{"formula": "InSbSe3", "sg": "Cmc2_1, no. 36", "case": "uniaxially strained by +1.5% along [100]", "xc": "HSE06+D3(BJ)", "computed direct band gap [eV]": 1.347, "experiment": "unstrained InSbSe3 (Pnma): band gap 0.92 eV (optical measurement)"}
{"formula": "KIBr2", "sg": "R-3m, no. 166", "xc": "hybrid DFT (HSE06)", "computed direct band gap [eV]": 3.028}
{"formula": "PdS6F2", "sg": "C2/m, no. 12", "xc": "rVV10", "computed direct band gap [eV]": 1.150}
{"formula": "wurtzite CdS", "sg": "P63mc", "case": "-2% uniaxial strain along [0001]", "xc": "hybrid DFT (HSE06)", "computed direct band gap [eV]": 2.235, "experiment": "unstrained CdS (P63mc): band gap 2.42 eV"}
{"formula": "AgCu2VSe4", "sg": "P-42m, no. 111", "xc": "mBEEF", "computed direct band gap [eV]": 1.216}
{"formula": "Y3ScC2Se2", "sg": "P3m1, no. 156", "xc": "hybrid DFT (HSE06)", "computed direct band gap [eV]": 1.070}
{"formula": "Mg4ZnS2Se3", "sg": "Imm2", "case": "+1.5% biaxial strain in the (001) plane, other dimensions held", "xc": "hybrid DFT (HSE06)", "computed direct band gap [eV]": 3.481}
{"formula": "SrMgPCl", "sg": "P3m1, no. 156", "xc": "DFT (r2SCAN)", "computed direct band gap [eV]": 2.840}